{"compound": "K2Zr11NbTe8", "space_group": "Pmma", "method": "r2SCAN", "calculated bandgap [eV]": 0.00}
{"compound": "Pt3Ga2Ge5", "space_group": "I4/mmm", "method": "r2SCAN", "atomic volume [Å³/atom]": 17.4}
{"compound": "CuInTe2", "space_group": "I-42d", "experimental value": "band gap = 0.95 eV", "method": "r2SCAN+rVV10", "calculated bandgap [eV]": 0.46}
{"compound": "BaRh2GeSi", "space_group": "I4mm", "system": "(001) surface", "method": "r2SCAN", "specific surface energy [J m-2]": 0.82}
{"compound": "stannic sulfide", "space_group": "R-3m, No. 166", "experimental value": "SnS2 (P-3m1): formation enthalpy = -153.55 kJ/mol (298 K)", "method": "HSE06+D3", "formation energy per atom [eV per atom]": -0.52}
{"compound": "YCsPo2", "space_group": "R-3m, No. 166", "method": "r2SCAN+rVV10", "formation energy per atom [eV per atom]": -1.40}
{"compound": "Pd3LaSe4", "space_group": "Pm-3n, No. 223", "system": "(110) face", "method": "r2SCAN+rVV10", "specific surface energy [J m-2]": 0.85}
{"compound": "Be2AsI", "space_group": "P-3m1, No. 164", "system": "(11-20) face", "method": "r2SCAN+rVV10", "ionization potential (semilocal DFT) [eV]": 3.88, "E_vac − E_CBM (semilocal DFT) [eV]": 3.47}
{"compound": "α-CsCl", "space_group": "Pm-3m", "experimental value": "electronic permittivity = 2.6 (table mostly at 300 K)", "method": "r2SCAN", "electronic part of the relative permittivity at the r²SCAN level": 2.77}
{"compound": "InP, doped with 10^16.72 cm⁻³ Zn, grown at 850 °C with anion share 0.55", "method": "r2SCAN", "remark": "an upper limit", "compensating charge density (log10 of the value in cm⁻³)": 12}
{"compound": "yttrium orthoborate", "space_group": "R-3c, No. 167", "method": "r2SCAN", "formation energy per atom [eV per atom]": -3.35}
{"compound": "Al2AgCa", "space_group": "Cmcm, No. 63", "method": "r2SCAN", "calculated bandgap [eV]": 0.00}
{"compound": "CuYbSb", "space_group": "P63/mmc, No. 194", "method": "r2SCAN", "density [g/cc]": 8.89, "E_compound − E_competing phases [meV/atom]": -24, "energy of cohesion [eV per atom]": 3.60}
{"compound": "Si: silicon with 2 C and 2 O added, structure 5b5c28", "method": "PBEsol", "energy relative to the initial configuration [eV]": -0.27}
{"compound": "ZnPtCa", "space_group": "Pnma, No. 62", "method": "r2SCAN", "formation energy per atom [eV per atom]": -0.86}
{"compound": "sodium hexafluorostannate(IV)", "space_group": "P42/mnm, No. 136", "method": "r2SCAN", "magnetic moment [μB per atom]": 0.00}
{"compound": "Ba2Se2S", "space_group": "I41md", "method": "HSE06", "calculated direct gap E_g^dir [eV]": 1.56}
{"compound": "YbB2", "space_group": "P6/mmm", "method": "PBE", "formation energy per atom [eV per atom]": -0.38}
{"compound": "Ta9Ni2S6", "space_group": "P-62m, No. 189", "method": "r2SCAN", "atomic volume [Å³/atom]": 17.8}
{"compound": "CdTl2Se2", "space_group": "P-4m2, No. 115", "method": "r2SCAN+rVV10", "calculated bandgap [eV]": 0.43}
{"compound": "In5Hg5As6Se4", "space_group": "C2, No. 5", "system": "(010) face, another cut", "method": "PBE", "specific surface energy [J m-2]": 0.57}
{"compound": "InTeO3Br", "space_group": "P21/c, No. 14", "system": "(100) face", "method": "HSE06, with the vacuum from r2SCAN+rVV10", "E_vac − E_VBM (HSE06) [eV]": 7.52, "HSE06 electron affinity of the most stable surface [eV]": 3.26}
{"compound": "K2ThF6", "space_group": "P-62m", "method": "HSE06", "calculated bandgap [eV]": 8.92}
{"compound": "Sc2CCl2", "space_group": "R3m, No. 160", "method": "r2SCAN+rVV10", "sliding barrier ΔE_slide [meV/Å²]": 0.92}